Experiment gives unstrained ScCuS2 (P3m1) a band gap of 1.8 eV (optical absorption). ScCuS2 (P3m1, #156) (-2.4% axial strain along [0001] at fixed cross-section) was studied in PBEsol0, where its calculated band gap equals 2.48 eV.
HfTiZr2O8 (C222) was studied in HSE06, where its calculated band gap equals 4.66 eV.
Within GFN1-xTB (tight binding), Ge3Si5 (Cm, #8) (+1.5% (100) biaxial strain) is found to have a calculated band gap of 0.15 eV.
tetragonal lead titanium oxide (+2% (110) biaxial strain) was studied in PBE, where its calculated band gap equals 2.02 eV.
In the lab, SiO2 (amorphous, fused silica) shows a band gap of 9.0 eV (298 K). beta-quartz silicon dioxide was studied in PBE0, where its calculated band gap equals 8.12 eV.
Within PBE+D3(BJ), Bi3GaBr3 (Pm-3m, #221) is found to have a calculated band gap of 0.00 eV.
Within PBE0@PBE, CaHfMoO6 (F-43m, #216) is found to have a calculated band gap of 3.78 eV.
zinc-blende tin monocarbide was studied in LDA (VWN), where its calculated band gap equals 0.82 eV.
Within PBE, Ti2NbVSi8 (Pmm2, #25) is found to have a calculated band gap of 0.00 eV.
Within HSE06, Cs2In2Br3F3 (R3m, #160) is found to have a calculated band gap of 3.27 eV.
Within GW (G0W0 from PBE), CdAl2HfO6 (P-3m1, #164) is found to have a calculated band gap of 3.33 eV.
Within HSE06, Ru4Ge3Si (R3, #146) (+1% (11-20) biaxial strain) (remark: doubtful: the step to a band edge, which was taken from another method's bands, may not hold here) is found to have a calculated band gap of 0.55 eV.
B-alpha cesium tin triiodide (-0.8% strain applied along the [001] axis) was studied in HSE06, where its calculated band gap equals 0.75 eV.
Experimentally, unstrained InGaO3 (β-Ga2O3 type, C2/m) has a band gap of 3.3 eV (approximate). InGaO3 (R3c, #161) (+1.6% axial strain along [11-20] at fixed cross-section) was studied in PBE, where its calculated band gap equals 1.64 eV.
As measured, BAs (F-43m) has a band gap of 1.82 eV (cubic (zinc blende), single crystal, 300 K, UV-visible absorption). cubic boron monoarsenide (F-43m, #216) was studied in GW (G0W0 from PBE), where its calculated band gap equals 1.85 eV.
Pt3Fe (P4/mmm) (+3.6% biaxial strain in the (001) plane) was studied in LDA (VWN), where its calculated band gap equals 0.00 eV.